Ga3In3As2PSb3 [No. 6] | PBEsol+D3(BJ) (remark: doubtful: it includes the strain energy of another functional's geometry) | ΔHf -0.1 eV per atom
WTeMo2O12 [No. 8] | GGA-PBE (remark: doubtful: it includes the strain energy of another functional's geometry) | ΔHf -1.5 eV per atom
TiHfCN [P4/mmm] | PET-MAD-S 1.6 (machine-learned potential) | ΔHf -1.5 eV per atom
Ni2PdPtSi4 [No. 6] | DFT-LDA (remark: doubtful: it includes the strain energy of another functional's geometry) | ΔHf -0.6 eV per atom
NbSe2 [No. 194], nanosheet, 1 layer thick | PET-OMAD-S (machine-learned potential) (remark: doubtful: it includes the strain energy of another functional's geometry) | ΔHf -0.9 eV per atom
PtHfSe3Te [No. 6] | PBE+D3(BJ) | ΔHf -0.7 eV per atom
CeTe3 [Cmcm] | PBE+D3(BJ) | ΔHf -1.0 eV per atom
AlMo2Li3O6 [No. 12] | DFT-LDA | ΔHf -2.6 eV per atom
In4GaP5 [Imm2] | GGA-PBEsol | ΔHf -0.2 eV per atom
NbTaO5 [No. 26] | MACE-MPA-0 (machine-learned potential) | ΔHf -2.8 eV per atom
Ta2LiNaO6 [No. 146] | DFT-LDA | ΔHf -3.1 eV per atom
CrCuS2 [No. 160] | DFT-LDA (remark: doubtful: it includes the strain energy of another functional's geometry) | ΔHf -0.7 eV per atom
Nb2Bi2TeSe7 [No. 6] | DFT-LDA (remark: doubtful: it includes the strain energy of another functional's geometry) | ΔHf -0.4 eV per atom
Zn2Hg4S3Te3 [No. 6] | GGA-PBE (remark: doubtful: it includes the strain energy of another functional's geometry) | ΔHf -0.3 eV per atom
ordered W0.75Mo0.25Si2 [No. 65] | r²SCAN | ΔHf -0.3 eV per atom
IrCo2PdSi8 [No. 10] | GGA-PBE (remark: doubtful: it includes the strain energy of another functional's geometry) | ΔHf -0.4 eV per atom
ordered NiGe0.5Si0.5 [No. 4] | GGA-PBE | ΔHf -0.3 eV per atom
CoIrCl6 [C2], sheet, 1 layer | MACE-MPA-0 (machine-learned potential) (remark: doubtful: it includes the strain energy of another functional's geometry) | ΔHf -0.6 eV per atom
Y2ScInN4 [R-3m] | r2SCAN+SOC (remark: doubtful: it includes the strain energy of another functional's geometry) | ΔHf -1.5 eV per atom
Tl4CdAs4Se [No. 160] | GGA-PBE | ΔHf 0.0 eV per atom
Fe2CoNi [P4/mmm] | r²SCAN (remark: doubtful: it includes the strain energy of another functional's geometry) | ΔHf -0.1 eV per atom
WRbCs3SeO6 [No. 143] | GGA-PBE (remark: doubtful: it includes the strain energy of another functional's geometry) | ΔHf -1.6 eV per atom
Ag2GeS3 [No. 36] | MACE-MPA-0 (machine-learned potential) | ΔHf -0.2 eV per atom; vs experimental value: formation enthalpy -198 kJ/mol (298 K, EMF)
Sn4Se3S5 [Cm], sheet, 1 layer | MACE-MPA-0+D3(BJ) (machine-learned potential) | ΔHf -0.4 eV per atom
Bi2O2Se [No. 139] | GGA-PBE | ΔHf -1.0 eV per atom; vs experimental value: formation enthalpy -438 kJ/mol (give or take 0.035, at 298 K, from decomposition pressures)
ordered Al0.375Ga0.625N [No. 119] | r²SCAN | ΔHf -1.0 eV per atom
Rh3Hf [No. 221] | optB88-vdW (remark: doubtful: it includes the strain energy of another functional's geometry) | ΔHf -0.8 eV per atom
FeNiB2 [Pmn21] | GGA-PBEsol (remark: doubtful: it includes the strain energy of another functional's geometry) | ΔHf -0.4 eV per atom
RuNiSi [P-62m] | DFT-LDA (remark: doubtful: it includes the strain energy of another functional's geometry) | ΔHf -0.4 eV per atom
BN [No. 187] | PET-OMat-S (machine-learned potential) (remark: doubtful: it includes the strain energy of another functional's geometry) | ΔHf -1.3 eV per atom; vs experimental value: BN (hexagonal, P63/mmc): formation enthalpy -254.4 kJ/mol (298 K)
Mo3Ge2Si4 [No. 12] | PET-OMat-S (machine-learned potential) | ΔHf -0.3 eV per atom
Ga6N2As3Sb [No. 8] | GGA-PBE | ΔHf 0.0 eV per atom